In4P2AsSb (space group Amm2) by GFN1-xTB (tight binding) (remark: without LO-TO splitting) → highest optical phonon frequency at Γ 322 1/cm
α-yttrium trialuminide, (0001)-plane biaxial strain: -1.2% by DFT (r2SCAN) (remark: without LO-TO splitting) → highest optical phonon frequency at Γ 337 1/cm
PtSSe, sheet, +0.8% biaxial strain in its plane by SevenNet-0 (machine-learned potential) (remark: without LO-TO splitting) → highest optical phonon frequency at Γ 264 1/cm
PbSiO3 (space group Cmcm) by PBE+D3(BJ) (remark: without LO-TO splitting) → highest optical phonon frequency at Γ 709 1/cm
NaCu2 (space group Fd-3m) by MACE-MPA-0 (machine-learned potential) (remark: without LO-TO splitting) → highest optical phonon frequency at Γ 222 1/cm
Cd₂TiSiO₆ (space group Fm3̄m) by r2SCAN+D3(BJ) (remark: without LO-TO splitting) → highest optical phonon frequency at Γ 930 1/cm
ScGaGeSiO₇ (space group P1), (001)-plane biaxial strain: -3% by DFT (r2SCAN) (remark: without LO-TO splitting) → highest optical phonon frequency at Γ 1065 1/cm
cubic tin monophosphide by PBE+D3(BJ) (remark: without LO-TO splitting) → highest optical phonon frequency at Γ 136 1/cm
SnF2Br2 (space group Cmmm) by rVV10 (remark: without LO-TO splitting) → highest optical phonon frequency at Γ 397 1/cm
Ge₃Si (space group P4̄m2), +2% uniaxial strain parallel to [001] by DFT (PBE) (remark: without LO-TO splitting) → highest optical phonon frequency at Γ 379 1/cm
PdCoSi₄ (space group P4/mmm), (001)-plane biaxial strain: +0.75% by DFT (PBEsol) (remark: without LO-TO splitting) → highest optical phonon frequency at Γ 396 1/cm
Hg2ZnTe3 (space group Imm2), +0.75% biaxial strain in the (010) plane by Stillinger-Weber (force field) (remark: without LO-TO splitting) → highest optical phonon frequency at Γ 257 1/cm
Ca3CTe (space group Pm-3m), -0.75% uniaxial strain along [001] by PET-MAD-S 1.6 (machine-learned potential) (remark: without LO-TO splitting) → highest optical phonon frequency at Γ 381 1/cm
quartz (silica) (space group P3₁21), +1% uniaxial strain parallel to [0001] by DFT (PBEsol) (remark: without LO-TO splitting) → highest optical phonon frequency at Γ 1142 1/cm [measured: unstrained SiO2 (P3221): highest zone-centre phonon 1157 cm⁻¹ (1.5 K, infrared reflectivity fit)]
Cu₂AlGaO₄ (space group P3̄m1) by MACE-MPA-0 (machine-learned potential) (remark: without LO-TO splitting) → highest optical phonon frequency at Γ 724 1/cm
Nowotny–Juza lithium zinc phosphide, lattice parameters set to LiZnAs values by DFT (LDA) (remark: without LO-TO splitting) → highest optical phonon frequency at Γ 327 1/cm [measured: unstrained LiZnP (F-43m): highest zone-centre phonon 363 cm⁻¹ (Raman scattering)]
cobalt aluminide (CoAl) (space group P6̄m2) by PET-OMat-S (machine-learned potential) (remark: without LO-TO splitting) → highest optical phonon frequency at Γ 384 1/cm
cooperite (platinum(II) sulfide), +1.5% (001) biaxial strain, out-of-plane dimension fixed by DFT (PBE) (remark: without LO-TO splitting) → highest optical phonon frequency at Γ 437 1/cm
NbPt₃ (space group Pm3̄m) by DFT (r2SCAN) (remark: without LO-TO splitting) → highest optical phonon frequency at Γ 165 1/cm
InAl2P3 (space group Pmm2), -2.4% biaxial strain in the (010) plane by DFT (PBE) (remark: without LO-TO splitting) → highest optical phonon frequency at Γ 446 1/cm
antifluorite sodium sulfide (space group Fm3̄m), (001)-plane biaxial strain: +1.6% by RPBE (remark: without LO-TO splitting) → highest optical phonon frequency at Γ 193 1/cm
TiSiC₂ (space group R3m), -2% uniaxial strain parallel to [0001] by DFT (PBE) (remark: without LO-TO splitting) → highest optical phonon frequency at Γ 761 1/cm
4H-GeC (space group P63mc) by GFN1-xTB (tight binding) (remark: without LO-TO splitting) → highest optical phonon frequency at Γ 685 1/cm
LaLuAl₂O₆ (space group P4/mmm) by SevenNet-0 (machine-learned potential) (remark: without LO-TO splitting) → highest optical phonon frequency at Γ 853 1/cm
anatase titanium dioxide (space group I4₁/amd) by Buckingham (force field) (remark: without LO-TO splitting) → highest optical phonon frequency at Γ 825 1/cm [measured: highest zone-centre phonon 639 cm⁻¹ (anatase, powder, Raman)]
Zn₃S₂Se (space group I4̄m2) by DFT (PBE) (remark: without LO-TO splitting) → highest optical phonon frequency at Γ 310 1/cm
SnGe (space group P6₃mc), -2.4% uniaxial strain parallel to [0001] by GFN1-xTB (tight binding) (remark: without LO-TO splitting) → highest optical phonon frequency at Γ 237 1/cm
LiBi (space group P4/mmm), at 2 GPa by DFT (PBE) (remark: without LO-TO splitting) → highest optical phonon frequency at Γ 284 1/cm
TiTe2, sheet by DFT (r2SCAN) (remark: without LO-TO splitting) → highest optical phonon frequency at Γ 269 1/cm
VCoSi (space group F-43m), +3% biaxial strain in the (001) plane by DFT (r2SCAN) (remark: without LO-TO splitting) → highest optical phonon frequency at Γ 378 1/cm
ZnGa₂PbO₆ (space group P6̄m2) by SevenNet-l3i5 (machine-learned potential) (remark: without LO-TO splitting) → highest optical phonon frequency at Γ 664 1/cm
ScGa₂AlO₆ (space group Cm) by DFT (PBEsol) (remark: without LO-TO splitting) → highest optical phonon frequency at Γ 742 1/cm